RbSbS2 in P-1, triclinic | MACE-MPA-0 (machine-learned potential) | shear modulus (Hill average) 5.56 GPa | Young's modulus (Hill average) 14.66 GPa | Poisson's ratio (Hill average) 0.319 | longitudinal speed of sound in a polycrystal 2.444 km/s | transverse speed of sound in a polycrystal 1.260 km/s | elastic Debye temperature 132.0 K
Sc3Pt4In in R-3m | PET-OMat-S (machine-learned potential) | shear modulus (Hill average) 34.63 GPa | Young's modulus (Hill average) 95.50 GPa | elastic constant C11 195.3 GPa | elastic constant C12 114.6 GPa | elastic constant C13 94.40 GPa | elastic constant C33 187.1 GPa
rutile GeO2, Be atom occupying a Ge lattice site, substitution level 1/16 | DFT (r2SCAN) | substitution energy 3.18 eV
vanadium oxide V2O3 in C2/m, monoclinic | hybrid DFT (HSE06) (remark: doubtful: it includes the strain energy of another functional's geometry) | formation energy -2.30 eV/atom [experiment: V2O3 (R-3c): formation enthalpy = -1219 kJ/mol (298 K, Kubaschewski thermochemical tables)]
titanium niobium carbide TiNb3C3 in R3m, rhombohedral, (11-20)-oriented surface, slab thickness = 6.2 Å | hybrid DFT (HSE06) (remark: doubtful: it includes the strain energy of another functional's geometry) | surface energy 3.32 J/m2
Ga3AlBAs5 in Imm2, orthorhombic | MACE-MPA-0+D3(BJ) (machine-learned potential) | volume 20.9 Å³/atom
W2SeTe3, free-standing 2D crystal | DFT-PBEsol | density of states within about 0.4 eV of the Fermi level 0.252 states/eV per atom
Ti3C2O in C2/m | DFT-PBEsol | density of states within about 0.4 eV of the Fermi level 0.340 states/eV per atom